How well do first-principles methods describe Na14Mn2O9 (P-3)?

### Volume
| source | value | notes |
|---|---|---|
| r2SCAN+U | 14.12 Å³/atom | calculated |
| PBE+U | 14.83 Å³/atom | calculated |
| r²SCAN | 14.04 Å³/atom | calculated |
| measured | 14.41 Å³/atom | diffraction |

### Lattice constant c
| source | value | notes |
|---|---|---|
| PBE+U | 9.437 Å | calculated |
| GGA-PBEsol | 9.289 Å | calculated |
| r²SCAN | 9.267 Å | calculated |
| measured | 9.353 Å | diffraction |

### Lattice constant a
| source | value | notes |
|---|---|---|
| GGA-PBEsol | 6.644 Å | calculated |
| r²SCAN | 6.607 Å | calculated |
| PBE+U | 6.736 Å | calculated |
| measured | 6.669 Å | diffraction |